Computed values

cubic BaSnO3 (space group Pm-3m) by DFT-PBE -> calculated minimum direct energy gap 0.869 eV; vs measured: smallest direct gap = 3.1 eV (cubic perovskite, single crystal, optical transmission)
tetragonal AlInN2 (space group P-4m2) by HSE03 -> calculated minimum direct energy gap 2.062 eV; vs measured: Al0.5In0.5N (alloy, wurtzite, P63mc): optical gap = 2.56 eV (film, sputtered on sapphire, degenerate n-type 10^20-10^21 cm-3, Burstein-Moss shifted)
tetragonal O6PbSrTi2 (space group P4/mmm) by RPBE -> calculated minimum direct energy gap 1.933 eV
orthorhombic AsGa2P (space group Pmn21) by LDA+SOC -> calculated minimum direct energy gap 0.856 eV; vs measured: GaP0.5As0.5 (alloy, F-43m): smallest direct gap = 2.04 eV (polycrystal, 1e+17 carriers per cm³, 300 K, electroreflectance)
monoclinic BGaIn2P4 (space group Pm) by PBE0@PBE -> calculated minimum direct energy gap 1.617 eV
monoclinic AlAs4Ga2In (space group Cm), uniaxial strain ∥ [001]: +1.5% by hybrid DFT (HSE06) -> calculated minimum direct energy gap 1.431 eV
chalcopyrite magnesium silicon nitride, uniaxial strain ∥ [110]: +1% by HSE06@PBE -> calculated minimum direct energy gap 4.965 eV; vs measured: MgSiN2 (Pna21): smallest direct gap = 6.35 eV (film, optical transmittance)
trigonal lanthanum scandium oxide (LaScO3) (space group P3m1) by GW (G0W0@PBEsol) -> calculated minimum direct energy gap 5.674 eV; vs measured: LaScO3 (Pnma): band gap = 6.0 eV (onset of optical conductivity)
rhombohedral lithium hydrogen fluoride (LiHF2) (space group R-3m) by GW (G0W0@PBE) -> calculated minimum direct energy gap 12.45 eV
Rb2S3 (space group Cmc21) by DFT (LDA) -> calculated minimum direct energy gap 1.218 eV
monoclinic CdGa4Se8Zn (space group C2) by DFT (r2SCAN) -> calculated minimum direct energy gap 1.927 eV
HfTiO4 (space group Pc), +3.6% uniaxial strain along [010] by hybrid DFT (HSE06) -> calculated minimum direct energy gap 4.441 eV